DFT results

| Formula | Symmetry | Case | Method | Remark | Result | experiment |
|---|---|---|---|---|---|---|
| Sn$_{3}$GeS$_{4}$ | Cm, #8 | - | rev-vdW-DF2 | - | calculated lowest direct band-gap energy E$_{dir}$ 0.572 eV | Ge0.25Sn0.75S (Pnma): smallest direct gap 1.31 eV (nanostructure, diffuse reflectance) |
| InGa$_{3}$O$_{6}$ | R3, #146 | - | GGA-PBE | - | atomic volume 11 A^3/atom | - |
| Ba$_{2}$ScTaO$_{6}$ | P4/mmm, #123 | - | HSEsol | - | calculated energy band gap 2.3 eV | Ba2ScTaO6 (Fm-3m): band gap 4.66 eV (powder, diffuse reflectance) |
| Ba$_{2}$PbSnO$_{6}$ | Fm$\bar{3}$m, #225 | - | mBJ | - | calculated lowest direct band-gap energy E$_{dir}$ 0.935 eV | - |
| Sc$_{6}$GaN$_{7}$ | Immm, #71 | under biaxial strain of +0.5% in the (100) plane | GGA-PBEsol | - | E$_{strain}$ 0.732 meV atom⁻¹; average in-plane normal stress (+ tensile, − compressive) 2.373 GPa | - |
| Zn$_{2}$SnSiO$_{6}$ | R3, #146 | under biaxial strain of +3% in the (0001) plane | optB88-vdW | - | calculated lowest direct band-gap energy E$_{dir}$ 1.842 eV | - |
| WC-type niobium nitride | - | - | optB88-vdW | - | average DOS within approximately ±0.2 eV of the Fermi level 0.120 states/eV per atom | - |
| hcp ruthenium | P6$_{3}$/mmc, #194 | - | r²SCAN | - | average DOS within approximately ±0.2 eV of the Fermi level 0.786 states/eV per atom; average band velocity magnitude at E$_{F}$ 6.679 10⁵ m/s | - |
| platinum disulfide (PtS$_{2}$) | - | nanosheet | r²SCAN | - | electron affinity χ 4.6 eV | - |
| HfZrC$_{2}$ | Imma, #74 | - | LAK | doubtful: it includes the strain energy of another functional's geometry | E$_{form}$ -1.0 eV per atom | - |
| T1-phase NaNbO3 | Cmcm | - | GGA-PBEsol | - | density ρ 4.624 g/cm^3; average nearest-neighbor distance 2.074 angstrom; lattice parameter a 7.721 angstrom; b 7.806 angstrom; lattice constant c 7.812 angstrom; shortest Nb nearest-neighbor distance 1.978 angstrom | NaNbO3 (orthorhombic, Pbcm): density 4.55 g/cm³ |
| rutile germanium dioxide | P4$_{2}$/mnm, #136 | under 6 GPa pressure | PBEsol+D3(BJ) | - | lowest zone-center optical phonon frequency (negative if imaginary) 120.3 cm^-1 | - |
| MnP-type ZrTe | Pnma | -0.5% uniaxial strain along [100] | GGA-PBEsol | - | calculated energy band gap 0.0 eV | - |
| Sr2BiCrO5 | Ima2 | - | PBE+U | - | E$_{form}$ -2.3 eV per atom | - |
| MgMn$_{2}$Se$_{4}$ | Fd$\bar{3}$m, #227 | with the lattice vectors of MgMn$_{2}$S$_{4}$ | LDA | - | average nearest-neighbor distance 2.323 angstrom; mean distance between the selenium site and the 4 closest atoms 2.324 angstrom | - |
| TiReS$_{2}$Se$_{2}$ | R3m, #160 | with the lattice vectors of WReS$_{2}$Se$_{2}$ | optB88-vdW | - | average DOS within approximately ±0.2 eV of the Fermi level 0.835 states/eV per atom | - |
| rhombohedral LaAlO3 | R-3c | +2.25% uniaxial strain along [11-20] | r²SCAN | - | atomic volume 11 A^3/atom | unstrained LaAlO3 (R-3c): volume 11.05 Å³/atom (diffraction) |
| SiGe | Pmma, #51 | under biaxial strain of +3% in the (010) plane | Tersoff (force field) | - | E$_{strain}$ 21.35 meV atom⁻¹; average in-plane normal stress (+ tensile, − compressive) 5.113 GPa | - |
| Sn$_{5}$O$_{6}$ | P2$_{1}$/c, #14 | uniaxial ε_[001] = +3.6%, ε$_{⊥}$ = 0 | vdW-DF-cx | - | electron effective mass 0.64 mₑ | - |
| Fe$_{3}$Co$_{4}$PtNi$_{4}$ | Pmm2, #25 | - | GGA-PBEsol | - | average DOS within approximately ±0.4 eV of the Fermi level 0.887 states/eV per atom; spin polarisation near the Fermi level -40.87 %; maximum local spin moment 2.742 Bohr magnetons | - |
| InNbC$_{2}$ | P3m1, #156 | P3m1 chemical order, 38% hetero-pairs | GGA-PBEsol | - | E$_{form}$ 0.6 eV per atom | - |
| Mn$_{2}$SnMoO$_{7}$ | Cm, #8 | - | LDA | - | magnetic moment 0.9 μB/atom | - |
| In$_{6}$AlPAs$_{6}$ | Cm, #8 | under biaxial strain of -1% in the (010) plane | r²SCAN | - | longest center-to-vertex distance in the As coordination polyhedron 2.634 angstrom; out-of-plane strain normal to (010) 0.691 % | - |
| wurtzite gallium nitride | - | with the lattice vectors of AlN | LDA | - | calculated lowest direct band-gap energy E$_{dir}$ 2.517 eV | unstrained GaN (hexagonal, P63mc): band gap 3.4 eV |